Computed values

Within DFT (r2SCAN), the (11-20) surface of Ba3Bi2O8 [R-3m] (remark: the crystal distorts in a learned potential) is found to have an E_vac − E_CBM (semilocal DFT) of 4.72 eV and a semilocal IP of 6.74 eV.
The point defect Cl(i) in In3Hg2Ag3Te8 [P-4, No. 81] was studied in the study of a defect (r2SCAN+rVV10, against HSE06's band edges), where its E_f(defect) at E_F = (E_V + E_C)/2 for the most favorable chemical potentials equals 1.52 eV and its midgap interstitial formation energy E_form relative to the elemental phase equals -0.04 eV.
As measured, InCd2CuSe4 (alloy, F-43m) has a band gap of 1.05 eV. InCd2CuSe4 [I-42m, No. 121] was studied in hybrid DFT (HSE06), where its computed lowest direct bandgap equals 1.04 eV.
Within DFT (r2SCAN), the (102) facet of In7ScAg16B8S32 [I-4, No. 82] is found to have a specific surface energy of 0.42 J/m².
Within hybrid DFT (HSE06), MnZnMg6O8 [P4/mmm, No. 123] is found to have a volume per atom of 9.6 Å^3/atom.
Within DFT (r2SCAN), Al3Ag2 [Immm, No. 71] is found to have a shear elastic modulus of 29 GPa and an E-modulus of 79 GPa.
Within DFT (r2SCAN), the (10-2) facet of MoZrHf14O32 [P1, No. 1] is found to have a specific surface energy of 1.57 J/m².
Within the study of doping limits (r2SCAN, against HSE06's band edges), SnZnCu2Te2Se2 [P1, No. 1] is found to have an E_pin(p-type) − E_VBM of -0.04 eV and an upper limit of the Fermi level under n-type doping, measured down from the CBM of 0.40 eV.